DFT results

Compound, Space group, System, Method, Remark, Result, experiment
NbMo3Se8, "Pmm2, No. 25", ε_biax = -0.75% in the (001) plane, r2SCAN+D3(BJ), -, length of lattice vector a 3.319 Å; b-axis lattice constant 12.76 Å; c-axis lattice parameter 5.809 Å; ρ 6.832 g/cm3; mean nearest-neighbour distance 2.533 Å; distance from molybdenum to the closest atom in its first coordination shell 2.529 Å, -
DyCo2In7, "I4/mmm, No. 139", -, PBE, -, E_form -0.13 eV per atom, -
NbN, "Fm-3m, No. 225", -, PBE, -, V/N 10.9 Å³/atom, volume 10.52 Å³/atom (diffraction)
In2GeS, "R3m, No. 160", -, SevenNet-0 (machine-learned potential), -, Voigt–Reuss–Hill shear modulus 9.23 GPa; polycrystalline Young's modulus (Hill) 25.57 GPa; elastic stiffness constant C11 46.88 GPa; elastic stiffness constant C12 32.44 GPa; elastic stiffness constant C13 29.76 GPa; elastic stiffness constant C33 58.77 GPa, -
ZrSi3C2Ge2, "R3m, No. 160", under 8 GPa pressure, PBEsol, -, electronic DOS in a window of about ±0.2 eV centered on the Fermi energy 0.359 states/eV per atom, -
K2NaNi2O4, C2/c, -, r2SCAN, -, largest single-site spin moment (m_max) 0.630 μ_B, -
anatase TiO2, I41/amd, -1% uniaxial strain along [110], PBE, -, elastic strain energy 0.647 meV/atom; uniaxial normal stress (compression negative) -1.602 GPa, -
Co3NiCu, R3m, +1.6% uniaxial strain along [0001], SevenNet-0 (machine-learned potential), -, V/N 11.2 Å³/atom, -
VSnS4, "P3m1, No. 156", ε_biax = -1.5% in the (0001) plane, PBE+D3(BJ), -, net magnetization 0.17 μ_B/atom, -
GaSb, "Pa-3, No. 205", under 2 GPa pressure, PBEsol, -, electronic DOS in a window of about ±0.4 eV centered on the Fermi energy 0.175 states/eV per atom; enthalpy referenced to the hexagonal wurtzite (WZ) structure 40.54 meV/atom, -
AgAuO, "Cmme, No. 67", -, PBE+D3(BJ), -, "theoretical direct gap E_g,dir 0.610 eV", -
In5AlN6, "Cm, No. 8", -, LDA, doubtful: it includes the strain energy of another functional's geometry, E_form -0.41 eV per atom, -
zincblende CdTe, -, "(001)-plane biaxial strain: -3%, cell clamped out of plane", PBEsol, without LO-TO splitting, highest phonon wavenumber at q = 0 (without LO–TO splitting) 160 cm^-1, unstrained CdTe (F-43m): highest zone-centre phonon 141 cm⁻¹ (Raman scattering)
B2AlP2As, "P3m1, No. 156", +2.4% [0001] uniaxial strain, PBE, -, lowest q = 0 optical phonon frequency ν_opt (minus sign if imaginary) 105.9 cm^-1, -
InGa2N2Bi, "P3m1, No. 156", -, LDA, -, electronic DOS in a window of about ±0.2 eV centered on the Fermi energy 0.203 states/eV per atom, -
SiC, C2/m, -, GFN1-xTB (tight binding), -, electronic DOS in a window of about ±0.4 eV centered on the Fermi energy 0.091 states/eV per atom, -
MnFePd, I4mm, -, MACE-MPA-0 (machine-learned potential), doubtful: it relaxed to a cell whose proportions differ from the given one's by over 8%, E_form 0.01 eV per atom, -
PrNi2B2C, "I4/mmm, No. 139", ε_biax = +2.4% in the (110) plane, PBE, "doubtful: the cells may be in different spin or electronic states, so their differences needn't come from the stated change", net magnetization 0.34 μ_B/atom, -
YInSe2Cl2, -, "sheet, in the YInTe2Cl2 lattice", PBE, doubtful, electron affinity (EA) 4.32 eV, -
CdZn2O3, "Cm, No. 8", -, PET-OMat-S (machine-learned potential), -, V/N 13.8 Å³/atom, -
Fe9PtNi2, "P4/mmm, No. 123", under 5 GPa pressure, PBEsol, -, theoretical E_gap 0.00 eV, -
MnS, "P4/nmm, No. 129", under 2 GPa pressure, PBE, -, electronic DOS in a window of about ±0.2 eV centered on the Fermi energy 0.619 states/eV per atom; Fermi velocity averaged over the Fermi surface 2.692 10⁵ m/s; electron spin polarization in an energy window around E_F -18.04 %; largest single-site spin moment (m_max) 1.346 μ_B; enthalpy relative to the NiAs-type phase -27.71 meV/atom, "MnS (α, Fm-3m) at ambient pressure: ordered moment 5 μB (for Mn, 4.2 K)"
matlockite (PbFCl), P4/nmm, -, HSE06@PBE, -, theoretical E_gap 4.50 eV, "optical gap 4.59 eV (single crystal, transmission edge)"
TiSn3S8, -, sheet, WC, -, IP 6.47 eV, -
TiMoN2, P-6, -0.5% uniaxial strain along [1-100], PBEsol, -, c-axis lattice parameter 5.533 Å; ρ 6.999 g/cm3; mean nearest-neighbour distance 2.004 Å; distance from molybdenum to the closest atom in its first coordination shell 1.963 Å; longest Mo bond length in the first coordination shell 2.094 Å; mean lateral strain ε_lat 0.132 %, -
δ-TiH2, "Fm-3m, No. 225", under 9 GPa pressure, r2SCAN, -, electronic DOS in a window of about ±0.2 eV centered on the Fermi energy 0.519 states/eV per atom; Fermi velocity averaged over the Fermi surface 2.066 10⁵ m/s, -
In2AlP2Sb, "P3m1, No. 156", -, PBE, -, E_form -0.21 eV per atom, -
Ag6InSn, P4/mmm, -, SevenNet-0 (machine-learned potential), -, V/N 19.3 Å³/atom, -
Li2Cu, R3m, -, PW91, -, E_form 0.02 eV per atom, -
Na3Sb, "Pmm2, No. 25", -, SCAN, doubtful, electronic DOS in a window of about ±0.2 eV centered on the Fermi energy 0.217 states/eV per atom; Fermi velocity averaged over the Fermi surface 7.049 10⁵ m/s, -
Nb4GeC3, P-43m, -, LDA, -, ρ 6.358 g/cm3; mean nearest-neighbour distance 2.132 Å; length of lattice vector a 5.006 Å; mean distance d_avg of the 4 nearest atoms from the Nb site 2.187 Å, -
SrCaRu2O6, "Imm2, No. 44", -, HSEsol, -, net magnetization 0.40 μ_B/atom, -